Calculated properties

compound & space group & method & remark & ω$_{max}$(Γ) [cm-1] & measured \\
\hline
CsAlO$_2$ & Fd$\bar{3}$m, no. 227 & r²SCAN0 & without LO-TO splitting & 927 & - \\
AgTeO3 & P21/m & r²SCANh & without LO-TO splitting & 794 & - \\
Sr$_3$CdO$_4$ & Pm$\bar{3}$m, no. 221 & r²SCANh & without LO-TO splitting & 348 & - \\
beta-Li$_3$TaO$_4$ & C2/c, no. 15 & HSE06 & without LO-TO splitting & 821 & - \\
BaMgF$_4$ & Cmc2$_1$, no. 36 & r²SCAN+rVV10 & without LO-TO splitting & 537 & - \\
InP & - & B3LYP & without LO-TO splitting & 288 & highest zone-centre phonon 306.9 cm⁻¹ (zinc blende (B3), confocal micro-Raman) \\
SrCu$_2$O$_2$ & I4$_1$/amd, no. 141 & PBE0 & without LO-TO splitting & 606 & - \\
ZnAlPS & R3m, no. 160 & HSEsol & without LO-TO splitting & 465 & - \\
KAgNb$_4$P$_2$S$_{20}$ & P1, no. 1 & HSEsol & without LO-TO splitting & 632 & - \\
Dy$_3$GaO$_6$ & Cmc2$_1$, no. 36 & r²SCAN+rVV10 & without LO-TO splitting & 677 & - \\
BaZnO$_2$ & P3$_1$21, no. 152 & B3LYP & without LO-TO splitting & 603 & - \\
chalcopyrite CuGaTe2 & I-42d & r²SCAN & without LO-TO splitting & 205 & - \\